Computed values

HSE predicts that hcp Ru (space group P63/mmc) (-2% uniaxial strain along [1-100]) (remark: without LO-TO splitting) has a maximum zone-center phonon frequency (no LO-TO splitting) of 263 cm^-1.
r²SCAN+rVV10 predicts that monoclinic PbBr3 (space group C2/m) (applied [100]–[010] shear of +3.38%) (remark: without LO-TO splitting) has a maximum zone-center phonon frequency (no LO-TO splitting) of 232 cm^-1.
HSE gives tetragonal Pt4GeSi (space group P4mm) (remark: without LO-TO splitting) a maximum zone-center phonon frequency (no LO-TO splitting) of 463 cm^-1.
SevenNet-0 (machine-learned potential) predicts that hexagonal ZnHf4InC2 (space group P-6m2) (remark: without LO-TO splitting) has a maximum zone-center phonon frequency (no LO-TO splitting) of 501 cm^-1.
r²SCAN gives Ag2CdSiSeTe3 (space group Cm) (-3.6% biaxial strain in the (100) plane, other dimensions held) (remark: without LO-TO splitting) a maximum zone-center phonon frequency (no LO-TO splitting) of 409 cm^-1.
GGA-PBEsol predicts that rhombohedral CsKYInCl6 (space group R3) (remark: without LO-TO splitting) has a maximum zone-center phonon frequency (no LO-TO splitting) of 264 cm^-1.
GGA-PBEsol predicts that rhombohedral CsBrF2 (space group R-3m) (-0.75% isotropic strain within the (0001) plane) (remark: without LO-TO splitting) has a maximum zone-center phonon frequency (no LO-TO splitting) of 448 cm^-1.
HSE predicts that tetragonal AgTi4 (space group I4/mmm) (remark: without LO-TO splitting) has a maximum zone-center phonon frequency (no LO-TO splitting) of 272 cm^-1.
PET-MAD-S 1.6 (machine-learned potential) predicts that Cu3Au-type Pt3Cd (-0.8% isotropic strain within the (001) plane) (remark: without LO-TO splitting) has a maximum zone-center phonon frequency (no LO-TO splitting) of 189 cm^-1.
PET-OMat-S (machine-learned potential) predicts that tetragonal Rb2CrCl4 (space group I4/mmm) (remark: without LO-TO splitting) has a maximum zone-center phonon frequency (no LO-TO splitting) of 252 cm^-1.
r²SCAN gives tetragonal SrMn2C2 (space group I4/mmm) (remark: without LO-TO splitting) a maximum zone-center phonon frequency (no LO-TO splitting) of 539 cm^-1.
r²SCAN+D3(BJ)-ATM gives tetragonal Mg2CdZnSe4 (space group P-42m) (remark: without LO-TO splitting) a maximum zone-center phonon frequency (no LO-TO splitting) of 301 cm^-1.
GGA-PBEsol predicts that hexagonal ScPt2Zn3 (space group P6/mmm) (+1% isotropic strain within the (0001) plane) (remark: without LO-TO splitting) has a maximum zone-center phonon frequency (no LO-TO splitting) of 286 cm^-1.
MACE-MPA-0+D3(BJ) (machine-learned potential) gives monoclinic Sc2Se3 (space group C2/m) (remark: without LO-TO splitting) a maximum zone-center phonon frequency (no LO-TO splitting) of 295 cm^-1.
HSE gives orthorhombic Ir2CuZn3 (space group Cmmm) (using the Ir2AuZn3 cell parameters) (remark: without LO-TO splitting) a maximum zone-center phonon frequency (no LO-TO splitting) of 235 cm^-1.
GAM predicts that ZrRh2Ni (space group P4/mmm) (remark: without LO-TO splitting) has a maximum zone-center phonon frequency (no LO-TO splitting) of 236 cm^-1.
HSEsol predicts that monoclinic CdAlSiN3 (space group P21) (+1.5% isotropic strain within the (100) plane) (remark: without LO-TO splitting) has a maximum zone-center phonon frequency (no LO-TO splitting) of 909 cm^-1.
PET-OMAD-S (machine-learned potential) gives MoRh6Sn (space group P4/mmm) (remark: without LO-TO splitting) a maximum zone-center phonon frequency (no LO-TO splitting) of 240 cm^-1.
GGA-PBEsol predicts that orthorhombic Al4CO4 (space group Cmc21) (+2% [010] uniaxial strain) (remark: without LO-TO splitting) has a maximum zone-center phonon frequency (no LO-TO splitting) of 884 cm^-1.
MACE-MPA-0 (machine-learned potential) predicts that In2Al2PSb3 (space group R3m) (remark: without LO-TO splitting) has a maximum zone-center phonon frequency (no LO-TO splitting) of 387 cm^-1.
GGA-PBEsol predicts that stannite Cu2ZnSiTe4 (remark: without LO-TO splitting) has a maximum zone-center phonon frequency (no LO-TO splitting) of 345 cm^-1.
r²SCAN predicts that triclinic Au2HPS4 (space group P1) (+3% isotropic strain within the (001) plane) (remark: without LO-TO splitting) has a maximum zone-center phonon frequency (no LO-TO splitting) of 2603 cm^-1.
GGA-PBEsol gives rhombohedral Ag2TiCl6 (space group R-3) (remark: without LO-TO splitting) a maximum zone-center phonon frequency (no LO-TO splitting) of 317 cm^-1.
HISS gives trigonal InAl5AsSb5 (space group P3m1) (remark: without LO-TO splitting) a maximum zone-center phonon frequency (no LO-TO splitting) of 373 cm^-1.
GGA-PBEsol gives hexagonal InTa3B8 (space group P6/mmm) (remark: without LO-TO splitting) a maximum zone-center phonon frequency (no LO-TO splitting) of 847 cm^-1.
GGA-PBEsol predicts that monoclinic KAlTe2 (space group C2) (remark: without LO-TO splitting) has a maximum zone-center phonon frequency (no LO-TO splitting) of 365 cm^-1.
r²SCAN+D3(BJ)-ATM predicts that hexagonal LiO (applied [0001]–[11-20] shear of +4.5%) (remark: without LO-TO splitting) has a maximum zone-center phonon frequency (no LO-TO splitting) of 843 cm^-1. Experiment gives unstrained LiO (P63/mmc) a highest zone-centre phonon of 790 cm⁻¹ (powder, Raman).
vdW-DF-cx predicts that rhombohedral SrGa3 (space group R-3m) (remark: without LO-TO splitting) has a maximum zone-center phonon frequency (no LO-TO splitting) of 205 cm^-1.
BEEF-vdW gives In3GaAsPSb2 (space group Cm) (remark: without LO-TO splitting) a maximum zone-center phonon frequency (no LO-TO splitting) of 308 cm^-1.
r²SCAN predicts that InGaAl2O6 (space group R3m) (remark: without LO-TO splitting) has a maximum zone-center phonon frequency (no LO-TO splitting) of 726 cm^-1.
GGA-PBEsol predicts that trigonal NaHf2N3 (space group P-3m1) (+0.5% isotropic strain within the (0001) plane) (remark: without LO-TO splitting) has a maximum zone-center phonon frequency (no LO-TO splitting) of 629 cm^-1.
PBEsol+D3(BJ) predicts that tetragonal Sr2AuO4 (space group I4/mmm) (remark: without LO-TO splitting) has a maximum zone-center phonon frequency (no LO-TO splitting) of 690 cm^-1.